In₃NAsSb (P3m1, No. 156), +1.6% biaxial strain in the (0001) plane by PBEsol → cell parameter a 4.171 angstrom, lattice constant c 20.64 angstrom, density 5.927 g/cm3, ⟨dNN⟩ 2.454 angstrom, minimum first-shell coordination distance d_min of Sb 2.734 angstrom, longest Sb–neighbour distance in the first coordination sphere 2.886 angstrom
AlGa₂Sb₃ (P3m1, No. 156) by PBEsol → cell parameter a 4.340 angstrom, lattice constant c 10.60 angstrom, density 5.104 g/cm3, ⟨dNN⟩ 2.650 angstrom
wurtzite aluminium nitride, at 12 GPa by PBE → cell parameter a 3.078 angstrom, lattice constant c 4.919 angstrom, density 3.372 g/cm3, ⟨dNN⟩ 1.869 angstrom, minimum first-shell coordination distance d_min of Al 1.869 angstrom, longest Al–neighbour distance in the first coordination sphere 1.881 angstrom; vs lab value: AlN (hexagonal, P63mc) at ambient pressure: density 3.26 g/cm³ (theoretical); AlN (wurtzite, P63mc) at ambient pressure: a = 3.112, c = 4.981 Å
MoCoAl10 (R-3), +0.8% biaxial strain in the (0001) plane by PBEsol → cell parameter a 4.920 angstrom, lattice constant c 25.73 angstrom, density 3.923 g/cm3, ⟨dNN⟩ 2.657 angstrom, minimum first-shell coordination distance d_min of Mo 2.709 angstrom, longest Mo–neighbour distance in the first coordination sphere 2.841 angstrom
SrCaSn2O6 (Fm-3m), at 5 GPa by PBEsol → cell parameter a 7.993 angstrom, density 5.998 g/cm3, ⟨dNN⟩ 2.164 angstrom, minimum first-shell coordination distance d_min of Sn 1.998 angstrom, longest Sn–neighbour distance in the first coordination sphere 1.998 angstrom, volume change -2.855 %
hexagonal lanthanum sesquioxide by PBE → cell parameter a 3.938 angstrom, lattice constant c 6.182 angstrom, density 6.517 g/cm3, ⟨dNN⟩ 2.443 angstrom, shortest La nearest-neighbor distance 2.368 angstrom; vs lab value: a = 3.93, c = 6.12 Å (powder X-ray diffraction), density 6.51 g/cm³ (hexagonal, X-ray)
InSc₂Y₂N₅ (C2/m, No. 12) by r2SCAN → cell parameter a 11.07 angstrom, lattice constant b 3.342 angstrom, lattice constant c 8.124 angstrom, density 5.771 g/cm3, ⟨dNN⟩ 2.287 angstrom, interaxial angle β in the conventional cell 119.9 deg
Al₈Cu₂PtRu (C2, No. 5), +1% biaxial strain in the (001) plane by PBE → cell parameter a 8.020 angstrom, lattice constant b 6.105 angstrom, lattice constant c 7.798 angstrom, density 5.662 g/cm3, ⟨dNN⟩ 2.553 angstrom, minimum first-shell coordination distance d_min of Cu 2.514 angstrom
Al₂GaAs₃ (Imm2, No. 44) by PBEsol → cell parameter a 4.015 angstrom, lattice constant b 12.04 angstrom, lattice constant c 5.672 angstrom, density 4.220 g/cm3, ⟨dNN⟩ 2.456 angstrom, minimum first-shell coordination distance d_min of As 2.455 angstrom
SnS2 (Fd-3m) by r²SCAN+D3(BJ) → cell parameter a 10.35 angstrom, density 4.380 g/cm3, ⟨dNN⟩ 2.568 angstrom, shortest Sn nearest-neighbor distance 2.568 angstrom; vs lab value: SnS2 (berndtite (beta), P-3m1): density 4.46 g/cm³
NaMn2O4 (Pnma) by PBE+U → cell parameter a 9.005 angstrom, lattice constant b 2.910 angstrom, lattice constant c 11.38 angstrom; vs lab value: a = 8.87, b = 2.843, c = 11.227 Å (200 K, neutron powder diffraction, on the paper's own axes)
Nb3Rh (Pm-3n) by PBE → cell parameter a 5.163 angstrom, density 9.210 g/cm3, ⟨dNN⟩ 2.658 angstrom; vs lab value: a = 5.137 Å (A15)
Si₅C₃ (Cm, No. 8) by r2SCAN → cell parameter a 10.90 angstrom, lattice constant b 3.198 angstrom, lattice constant c 5.739 angstrom, density 2.971 g/cm3, ⟨dNN⟩ 1.946 angstrom, interaxial angle β in the conventional cell 99.67 deg
Ir₂GdKS₆ (P4/mmm, No. 123) by PBE → cell parameter a 4.619 angstrom, lattice constant c 9.603 angstrom, density 6.265 g/cm3, ⟨dNN⟩ 2.515 angstrom, minimum first-shell coordination distance d_min of Gd 2.972 angstrom, longest Gd–neighbour distance in the first coordination sphere 3.266 angstrom
GeSiN₂O (Cc, No. 9), at 6 GPa by PBE → cell parameter a 9.044 angstrom, lattice constant b 5.537 angstrom, lattice constant c 4.957 angstrom, density 3.873 g/cm3, ⟨dNN⟩ 1.706 angstrom, minimum first-shell coordination distance d_min of Si 1.642 angstrom
ordered Hf₀.₂₅Ti₀.₇₅ (Imm2, No. 44), +1.2% uniaxial strain along [100] by PBEsol → cell parameter a 3.027 angstrom, lattice constant b 9.361 angstrom, lattice constant c 5.102 angstrom, density 7.400 g/cm3, ⟨dNN⟩ 2.881 angstrom, minimum first-shell coordination distance d_min of Ti 2.870 angstrom